With hybrid DFT (HSE06), we obtain for AgLiF4 (I4/mcm) a computed band gap of 3.1 eV. With DFT (r2SCAN), we obtain for MnCuLiTe2 (Fdd2) a computed band gap of 1.8 eV. Calculations on HgZn2F6 (Pnnm) with hybrid DFT (HSE06) yield a computed band gap of 3.9 eV. With r²SCANh, we obtain for CuKO2 (Cmcm) a computed band gap of 2.4 eV. With an optimally tuned hybrid with spin-orbit coupling, we obtain for cubic perovskite MgRbF3 a computed band gap of 13.1 eV. Calculations on otavite (CdCO3) (R-3c) with PBE0 yield a computed band gap of 5.4 eV. With r²SCAN+D4, we obtain for Cl2·2H2O (Cm) a computed band gap of 3.1 eV. Calculations on AgAuBr2 (P-42m) with hybrid DFT (HSE06) yield a computed band gap of 2.1 eV. Calculations on Cr3BaO6 (C2/m) with PBE+U yield a computed band gap of 0.0 eV. Calculations on SnGa2As2Se (R3m) with hybrid DFT (HSE06) yield a computed band gap of 0.4 eV. Calculations on Al2EuTe4 (I422) with DFT (PBE) yield a computed band gap of 0.2 eV. With DFT (PBE), we obtain for Mn2GeSe4 (P-42m) a computed band gap of 0.4 eV. With DD-r²SCANH with spin-orbit coupling, we obtain for HeCs2SiF6 (Fm-3m) a computed band gap of 13.9 eV. With hybrid DFT (HSE06), we obtain for TaNa3Te4 (P-43m) a computed band gap of 2.7 eV. Calculations on TlAuSe (Cmcm) with r²SCAN+rVV10 yield a computed band gap of 0.6 eV. With hybrid DFT (HSE06), we obtain for ThCaF6 (P-6m2) a computed band gap of 7.7 eV. Calculations on Mg(OH)2·H2O (P1) with vdW-DF-cx yield a computed band gap of 4.2 eV. Calculations on Zn3HgS4 (I-42m) with hybrid DFT (HSE06) yield a computed band gap of 2.4 eV. Calculations on TlAlTe2 (C2/m) with hybrid DFT (HSE06) yield a computed band gap of 0.9 eV. Calculations on LiTbO2 (Pnma) with hybrid DFT (HSE06) (remark: 4f levels left out) yield a computed band gap of 6.2 eV. With HSE06 with spin-orbit coupling, we obtain for AlSrGeH (P3m1) a computed band gap of 0.8 eV. With hybrid DFT (HSE06), we obtain for Sn2InRb (P2_12_12_1) a computed band gap of 0.6 eV. Calculations on LiBO2 (Pca2_1) with hybrid DFT (HSE06) yield a computed band gap of 9.9 eV. Experiment gives LiBO2 (P21/c) an optical gap of 7.56 eV (vacuum-UV transmission cutoff). Calculations on Ca3MgSi2O8 (C2/c) with hybrid DFT (HSE06) yield a computed band gap of 6.7 eV.